Calculated properties

WNbZrN₅ [C2/m] by r2SCAN => theoretical band-gap energy 1.2 eV
ReSeS [F4̄3m] by r²SCAN+rVV10 => theoretical band-gap energy 1.1 eV [experiment: ReSeS (alloy, P-1): optical gap = 1.39 eV (exciton peak in optical absorption)]